Na4Li2MnBrCl7 (Pmm2), long dopant–dopant distance by DFT-PBEsol -> net spin magnetisation per cell 9.999 Bohr magnetons, largest on-site spin moment 4.445 Bohr magnetons
2H-silicon carbide (P63mc), neutral carbon vacancy, 36-atom simulation cell, Si-rich chemical potentials by DFT-PBE -> defect formation energy 4.20 eV
ordered Ge0.75Sn0.125Si0.125 (Pm) by DFT (r2SCAN) -> ΔE_mix vs. Pmn21 Ge3Si and Pmn21 Ge3Sn 24.38 meV/atom
ZnAl2 (001) surface (Immm), 8.5 Å thick film by DFT (LDA) -> electronic DOS in a window of about ±0.2 eV centered on the Fermi energy 0.358 states/eV per atom
B2 MgY (Pm-3m) by DFT-PBEsol -> atomic volume 26.5 Å³ per atom; vs experiment: volume = 27.37 Å³/atom (diffraction)
ordered W0.8Mo0.2N (P-6m2), neutral tungsten vacancy (site 1 of 2), supercell size: 40 atoms by DFT-PBE -> electronic DOS in a window of about ±0.4 eV centered on the Fermi energy 0.404 states/eV per atom
hexagonal gallium telluride (P63/mmc), 2D sheet, 3 monolayers by PBE+D3(BJ) -> mean nearest-neighbour (NN) spacing 2.562 Å, height difference Δz between the highest and lowest atoms 21.74 Å, average interlayer spacing 8.362 Å
ordered CdS0.2Te0.8 (Cm), antimony replacing cadmium (site 4 of 5), 1 in every 15 substituted by PET-OMat-S (machine-learned potential) -> ΔE_sub 1.84 eV
HfZrTiCN2 (Amm2) by DFT-PBE -> enthalpy of formation -1.48 eV/atom
MgGeAs2 (Pna21), (010) surface, 8.4 Å film by PBEsol+D3 -> ionization potential 5.24 eV
Ga2Al2SbAs3 (R3m), (11-20) surface, 10.4 Å film by DFT (LDA) -> ionization potential 5.01 eV
In3Al3PAs5 (P3m1), zinc replacing aluminum (site 2 of 3), 1 in every 9 substituted by MACE-MPA-0 (machine-learned potential) -> ΔE_sub 0.57 eV
beta-tin nitride (0001) surface, 3.4 Å thick film by hybrid DFT (HSE06) -> ionization potential 6.82 eV; vs experiment: Sn3N4 (Fd-3m): ionisation energy = 5.9 eV (film)
alpha-titanium(III) oxide (0001) surface, 4.6 Å thick film by MACE-MPA-0 (machine-learned potential) -> surface energy 1.24 J/m2
ZrTiS3Se (P3m1), Hf substituting for Zr, 1 in 4 by PET-OMat-S+D3(BJ) (machine-learned potential) -> ΔE_sub -0.12 eV
tungsten (111) surface (Pm-3n), 5.5 Å thick film by DFT-PBEsol -> work function 4.43 eV; vs experiment: W (phase not stated): work function = 4.6 eV (single crystal, (111) face, surface structurally changed by prolonged high-temperature outgassing; relative to W foil taken as 4.55 eV)
ordered In0.8Ga0.2Sb (R3m), tellurium replacing antimony (site 3 of 5), Te doping level: 20% by WC (remark: doubtful) -> electronic DOS in a window of about ±0.4 eV centered on the Fermi energy 0.274 states/eV per atom
α-HAlO2 by HSE06@PBE -> calculated lowest direct bandgap 7.878 eV
SnPb3Se2Te2 (100) surface (C2/m), 7.2 Å thick film by vdW-DF-C09 -> EA 3.85 eV
iridium oxide (P42/mnm) by DFT (r2SCAN) -> electronic DOS in a window of about ±0.4 eV centered on the Fermi energy 0.473 states/eV per atom
CdZnSeTe (P3m1), (11-20) surface, 4.4 Å film by HSE06@PBE -> calculated lowest direct bandgap 3.109 eV
K2MnV2O7 (P-421m), neutral V vacancy, 24-atom cell by DFT-PBEsol -> mean outward NN displacement Δr around the defect -0.409 Å, maximum displacement of a host atom from its unrelaxed position 2.187 Å
FeMoAs2 (Pmn21) by DFT-PBE -> lattice parameter a 3.348 Å, lattice parameter b 5.810 Å, length of lattice vector c 6.343 Å, density 8.120 g cm⁻³, mean nearest-neighbour (NN) spacing 2.465 Å, closest atom–atom distance 2.458 Å
Hf2GeSiO8 (I-4), neutral hafnium vacancy (site 1 of 2), 24-atom host supercell, chemical potentials taken from the elemental phases by MACE-MPA-0 (machine-learned potential) -> defect formation energy 16.48 eV